First-principles data

| Crystal | Symmetry | System | Theory | Remark | Result | experiment |
|---|---|---|---|---|---|---|
| WTi3O8 | C2/m | +2.25% biaxial strain in the (010) plane | CHGNet 0.3.0 (machine-learned potential) | - | energy relative to the unstrained cell 5.753 meV/atom; mean in-plane stress, positive in tension 3.989 GPa | - |
| orthorhombic TaTiO4 | No. 36 | - | SevenNet-0 (machine-learned potential) | - | lowest optical phonon at the zone centre (negative if imaginary) -42.26 cm⁻¹ | - |
| TaMoN2 | P-6m2 | at 6 GPa | revTPSS | - | density of states within about 0.2 eV of the Fermi level 0.451 states/eV per atom; mean Fermi velocity 4.812 10⁵ m/s | - |
| CuBiBr2I2 | P2/m | - | PBE+D3(BJ) | without LO-TO splitting | highest zone-center phonon frequency 164 cm-1 | - |
| GaSb (gallium antimonide) | - | ultrathin sheet | PBE | - | lattice constant a 4.456 Å; mean distance to the nearest neighbour 2.573 Å; height between the outermost atoms 0.000 Å | - |
| monoclinic Ni3CoGe2Si2 | No. 6 | (001) in-plane biaxial strain of +0.75% | PET-OMat-S (machine-learned potential) | - | volume 12.8 Å³/atom | - |
| MoZrSe4 | - | ultrathin sheet, +0.5% in-plane uniaxial strain perpendicular to the shortest lattice vector | PBE | doubtful: the cell may not be fully relaxed | density of states within about 0.2 eV of the Fermi level 0.549 states/eV per atom | - |
| tetragonal Rh2LaAs2 | No. 129 | biaxially strained by +1.5% in the (001) plane, cell otherwise fixed | r²SCAN | - | density of states within about 0.2 eV of the Fermi level 0.705 states/eV per atom; energy relative to the unstrained cell 7.427 meV/atom; mean in-plane stress, positive in tension 4.176 GPa | - |
| rhombohedral Ga2Se2Te | No. 160 | - | PBE+D3(BJ) | - | density of states within about 0.2 eV of the Fermi level 0.297 states/eV per atom | - |
| monoclinic SnHfS4 | No. 11 | - | PBEsol | - | shear modulus (Hill average) 24.29 GPa; Young's modulus (Hill average) 64.39 GPa | - |
| monoclinic ordered CdS0.25Se0.25Te0.5 | No. 6 | - | rev-vdW-DF2 | - | density of states within about 0.2 eV of the Fermi level 0.253 states/eV per atom | - |
| GeSi3O8 | Pmmm | - | r2SCAN0 | - | computed band gap 7.36 eV | - |
| Ta2Si3C5 | P3m1 | - | rev-vdW-DF2 | - | computed band gap 0.00 eV | - |
| rhombohedral Zn4SnS5 | No. 160 | - | PET-OMat-S (machine-learned potential) | - | bulk modulus 61 GPa | - |
| tetragonal HfAl2SrO6 | No. 123 | at 6 GPa | PBE0@PBE | - | computed smallest direct gap 5.356 eV | - |
| orthorhombic ZrSi5C4Ge2 | No. 25 | - | AM05 | doubtful: it includes the strain energy of another functional's geometry | formation energy 0.17 eV/atom | - |
| tetragonal Al2NiRu | No. 123 | - | PET-MAD-S 1.6 (machine-learned potential) | - | volume 12.6 Å³/atom | - |
| WO3 | Pm-3m | - | rev-vdW-DF2 | - | bulk modulus 240 GPa | WO3 (P21/c): bulk modulus 27 GPa |
| cubic La3BePS4 | No. 215 | (001) in-plane biaxial strain of +2% | GW (G0W0 from PBE) | - | computed band gap 2.14 eV | - |
| tetragonal Co2Fe3V3 | No. 115 | (001) in-plane biaxial strain of -0.5% | LDA | - | volume 10.9 Å³/atom | - |
| Fe2Ge3Si | Fmm2 | +4.5% shear strain between [001] and [010] | PBE | - | density of states within about 0.4 eV of the Fermi level 0.424 states/eV per atom; largest spin moment on one atom 1.318 μB | - |
| SrSc2TiO6 | R32 | - | revPBE | doubtful | hole mass (harmonic mean over directions) 1.679 m_e | - |
| SiC | P63/mmc | - | rev-vdW-DF2 | - | volume 14.6 Å³/atom | SiC (R3m): volume 10.36 Å³/atom (diffraction) |
| LiFeAs | P4/nmm | spins alternating (001) planes | PBE | - | computed band gap 0.00 eV | - |
| rhombohedral ordered Mg0.5Zn0.5O | No. 166 | +2.4% uniaxial deformation along [0001], cell otherwise fixed | PBE | - | mean electron effective mass 0.25 m_e | - |
| rock-salt hafnium monoboride | No. 225 | - | LDA | - | density of states within about 0.2 eV of the Fermi level 0.554 states/eV per atom; mean Fermi velocity 6.758 10⁵ m/s | - |
| orthorhombic CrSBr (chromium sulfide bromide) | No. 59 | - | PBE+D2 | - | net magnetic moment 1.00 μB/atom | saturation moment per atom 0.9167 μB (orthorhombic layered van der Waals, single crystal, in a saturating field, magnetization) |
| cubic barium zirconate | - | -1.2% strain applied along the [001] axis | MACE-MPA-0 (machine-learned potential) | - | energy relative to the unstrained cell 1.798 meV/atom; uniaxial stress, positive in tension -3.164 GPa | - |
| Mn3FeSi4 | R3 | -1% uniaxial strain along [0001] | PBE | - | density of states within about 0.2 eV of the Fermi level 0.704 states/eV per atom; spin polarisation near the Fermi level -52.31 %; largest spin moment on one atom 0.901 μB; energy relative to the unstrained cell 1.264 meV/atom; uniaxial stress, positive in tension -3.511 GPa | - |
| tetragonal SnFe2V | No. 139 | (100) in-plane biaxial strain of +0.5% | SevenNet-l3i5 (machine-learned potential) | doubtful | energy relative to the unstrained cell 0.216 meV/atom; mean in-plane stress, positive in tension 0.520 GPa | - |
| Ba2ZrTiO6 | P4/mmm | +1.5% uniaxial strain along [110] | PBEsol | - | volume 13.7 Å³/atom | - |
| orthorhombic IrTaO4 | No. 31 | - | SevenNet-0 (machine-learned potential) | - | volume 11.7 Å³/atom | - |